DFT results

compound, symmetry, case, expt., functional, result
Au5Ag, #65, "uniaxial ε_[010] = +1%, ε⊥ = 0", -, PET-OMAD-S (machine-learned potential), frequency of the lowest Γ-point optical mode (negative values denote imaginary frequencies) 64.59 cm⁻¹
RbTcF6, Fm-3m, "+3% biaxial strain in the (110) plane, other dimensions held", -, DFT-PBEsol, frequency of the lowest Γ-point optical mode (negative values denote imaginary frequencies) 29.66 cm⁻¹
Sn3Pb3Si2, #156, (0001)-plane biaxial strain: +0.5%, -, DFT-PBEsol, frequency of the lowest Γ-point optical mode (negative values denote imaginary frequencies) 17.98 cm⁻¹
Fe2CoNiPd4P4, #121, "[100], [001] shear strain component = +4.5%", -, MACE-MPA-0 (machine-learned potential), frequency of the lowest Γ-point optical mode (negative values denote imaginary frequencies) 66.01 cm⁻¹
YNi4Al, Cmmm, -, -, DFT-r2SCAN, frequency of the lowest Γ-point optical mode (negative values denote imaginary frequencies) 116.3 cm⁻¹
Ca6PtAg, Amm2, "+2.25% uniaxial strain along [010], other dimensions held", -, DFT-r2SCAN, frequency of the lowest Γ-point optical mode (negative values denote imaginary frequencies) 55.50 cm⁻¹
Ta3VW4, #123, -, -, DFT-PBEsol, "frequency of the lowest Γ-point optical mode (negative values denote imaginary frequencies) 49.30 cm⁻¹; phonon-limited basal-plane resistivity at 300 K 6.370 μΩ-cm; ρc (phonon-limited, 300 K) 8.045 μΩ-cm; λe-ph 0.442; 300 K electron mean free path 11.23 nm"
LiHfCu4, #216, -, -, PET-OMAD-S (machine-learned potential), frequency of the lowest Γ-point optical mode (negative values denote imaginary frequencies) 104.8 cm⁻¹
LuSbCl6, #5, -, -, r2SCAN+D3(BJ), frequency of the lowest Γ-point optical mode (negative values denote imaginary frequencies) 30.79 cm⁻¹
Sn3S5Se, #157, "(0001) plane strained biaxially by +1.5%, remaining dimensions unchanged", -, r2SCAN+D3(BJ), frequency of the lowest Γ-point optical mode (negative values denote imaginary frequencies) 71.07 cm⁻¹
Y2AlInO6, #8, -, -, PET-MAD-S 1.6 (machine-learned potential), frequency of the lowest Γ-point optical mode (negative values denote imaginary frequencies) 86.06 cm⁻¹
B3 zinc oxide, -, -2.4% uniaxial deformation along [001], -, DFT (LDA), frequency of the lowest Γ-point optical mode (negative values denote imaginary frequencies) 396.5 cm⁻¹
lead(IV) sulfide (PbS2), #227, -, -, DFT-PBEsol, frequency of the lowest Γ-point optical mode (negative values denote imaginary frequencies) 27.36 cm⁻¹
Li2Nb2Se3S, #156, "uniaxial ε_[11-20] = +3%, ε⊥ = 0", -, PET-OMAD-S+D3(BJ) (machine-learned potential), frequency of the lowest Γ-point optical mode (negative values denote imaginary frequencies) 51.94 cm⁻¹
Cd2Fe3Si, #166, "(0001) plane strained biaxially by +2.4%, remaining dimensions unchanged", -, DFT-PBEsol, frequency of the lowest Γ-point optical mode (negative values denote imaginary frequencies) 114.7 cm⁻¹
KSbS2, #15, -, thermal conductivity 1.58 W/(m K) (300 K), DFT-PBEsol, "frequency of the lowest Γ-point optical mode (negative values denote imaginary frequencies) 53.87 cm⁻¹; directionally averaged lattice thermal conductivity κL at 300 K 1.250 W m⁻¹ K⁻¹; mean phonon thermal conductivity κph at 300 K, excluding phonon-isotope scattering 1.254 W m⁻¹ K⁻¹"
La2GaAl2Ge, P-6m2, "+1% biaxial strain in the (0001) plane, other dimensions held", -, DFT-r2SCAN, frequency of the lowest Γ-point optical mode (negative values denote imaginary frequencies) 42.71 cm⁻¹
Ti4TaCo3, #123, "uniaxial ε_[110] = +1.6%, ε⊥ = 0", -, PET-OMat-S (machine-learned potential), frequency of the lowest Γ-point optical mode (negative values denote imaginary frequencies) 62.70 cm⁻¹
In2Al2PSb3, #115, -, -, DFT-PBEsol, frequency of the lowest Γ-point optical mode (negative values denote imaginary frequencies) 44.05 cm⁻¹
Sc3Bi2Se, #71, cell parameters taken from Sc3Sb2Se, -, DFT-r2SCAN, frequency of the lowest Γ-point optical mode (negative values denote imaginary frequencies) 51.52 cm⁻¹
In2Ga3NAs4, #160, (0001)-plane biaxial strain: +2%, -, PET-OMat-S (machine-learned potential), frequency of the lowest Γ-point optical mode (negative values denote imaginary frequencies) 33.94 cm⁻¹
PdSnSe2, #166, -, -, PET-OMAD-S (machine-learned potential), frequency of the lowest Γ-point optical mode (negative values denote imaginary frequencies) 92.69 cm⁻¹
ZnSe, Pmmn, -, "ZnSe (F-43m): thermal conductivity 18 W/(m K) (polycrystal, CVD)", DFT-r2SCAN, "frequency of the lowest Γ-point optical mode (negative values denote imaginary frequencies) 39.71 cm⁻¹; directionally averaged lattice thermal conductivity κL at 300 K 4.174 W m⁻¹ K⁻¹; mean phonon thermal conductivity κph at 300 K, excluding phonon-isotope scattering 4.252 W m⁻¹ K⁻¹"
BeZn3S3Te, #156, -, -, PET-MAD-S 1.6 (machine-learned potential), frequency of the lowest Γ-point optical mode (negative values denote imaginary frequencies) 44.41 cm⁻¹
LaFeF6, #225, (110)-plane biaxial strain: +1.6%, -, DFT-HSE06, frequency of the lowest Γ-point optical mode (negative values denote imaginary frequencies) 27.90 cm⁻¹
beta-beryllium oxide, -, (100)-plane biaxial strain: +2.4%, "unstrained BeO (P63mc): thermal conductivity 270 W/(m K) (substrate ceramic), thermal conductivity 250 W/(m K) (substrate); unstrained BeO (bromellite, P63mc): thermal conductivity 370 W/(m K) (in the basal plane)", DFT-r2SCAN, "frequency of the lowest Γ-point optical mode (negative values denote imaginary frequencies) 198.4 cm⁻¹; directionally averaged lattice thermal conductivity κL at 300 K 146.5 W m⁻¹ K⁻¹; basal-plane (⊥ c) lattice thermal conductivity at T = 300 K 116.2 W m⁻¹ K⁻¹; lattice thermal conductivity in the c direction at 300 K 207.1 W m⁻¹ K⁻¹; mean phonon thermal conductivity κph at 300 K, excluding phonon-isotope scattering 147.6 W m⁻¹ K⁻¹"
Co2HfSi2, #139, (110)-plane biaxial strain: -2%, -, HISS, frequency of the lowest Γ-point optical mode (negative values denote imaginary frequencies) 145.9 cm⁻¹
PtRhSi, F-43m, -, -, DFT-HSE06, frequency of the lowest Γ-point optical mode (negative values denote imaginary frequencies) 221.7 cm⁻¹
NiCo2Pt, P4/mmm, -, -, EAM (force field), frequency of the lowest Γ-point optical mode (negative values denote imaginary frequencies) 150.5 cm⁻¹
Sn2Se3S, Fmm2, -, -, vdW-DF-C09, frequency of the lowest Γ-point optical mode (negative values denote imaginary frequencies) -52.78 cm⁻¹
Ti5CuAl4, #123, -, -, PET-OMat-S (machine-learned potential), frequency of the lowest Γ-point optical mode (negative values denote imaginary frequencies) 79.97 cm⁻¹
ordered InAs0.6Sb0.4, #119, -, -, PET-OMAD-S+D3(BJ) (machine-learned potential), "frequency of the lowest Γ-point optical mode (negative values denote imaginary frequencies) 35.77 cm⁻¹; directionally averaged lattice thermal conductivity κL at 300 K 5.755 W m⁻¹ K⁻¹; basal-plane (⊥ c) lattice thermal conductivity at T = 300 K 6.725 W m⁻¹ K⁻¹; mean phonon thermal conductivity κph at 300 K, excluding phonon-isotope scattering 5.765 W m⁻¹ K⁻¹"